Sb2SeTe2 (space group P2_1/m)
functional: MS1
remark: doubtful: the gap is so narrow that the bands may be crossed or inverted
theoretical smallest direct gap: 0.397 eV
observed: Sb2SeTe2 (R-3m): band gap 0.34 eV (296 K, optical transmission)

strontium magnesium sulfide SrMg2S3 (space group P-3m1)
functional: mBJ
theoretical smallest direct gap: 4.128 eV

rubidium magnesium oxide Rb2MgO2 (space group Ibam)
functional: r²SCAN
theoretical smallest direct gap: 3.557 eV

yttrium scandium aluminum nitride YScAl2N4 (space group P4/mmm)
functional: r²SCAN
theoretical smallest direct gap: 1.087 eV

AlAsSZn (space group R3m), +3% biaxial strain in the (10-10) plane
functional: PBEsol
theoretical smallest direct gap: 0.791 eV

MgCd2O3 (space group P-3m1), +1.5% biaxial strain in the (0001) plane, other dimensions held
functional: HSE06
theoretical smallest direct gap: 1.969 eV

CN4Si2 (space group Aea2), +2.4% uniaxial strain along [100]
functional: HSE06
theoretical smallest direct gap: 5.907 eV
energy relative to the unstrained cell: 3.595 meV/atom
uniaxial stress, positive in tension: 3.659 GPa

AsGaIn3P3 (space group Cm), -1.2% biaxial strain in the (001) plane
functional: PBEsol
theoretical smallest direct gap: 0.317 eV

In4S4SeTe (space group Imm2)
functional: mTASK
theoretical smallest direct gap: 3.147 eV

trirutile zinc tantalate
functional: DD-r²SCANH
theoretical smallest direct gap: 5.048 eV
observed: ZnTa2O6 (Pbcn): band gap 4.36 eV

MgHg5Se4Te2 (space group P31m)
functional: B3PW91
theoretical smallest direct gap: 0.649 eV

magnesium lead selenide MgPb4Se5 (space group R3m)
functional: B3LYP+SOC
theoretical smallest direct gap: 1.740 eV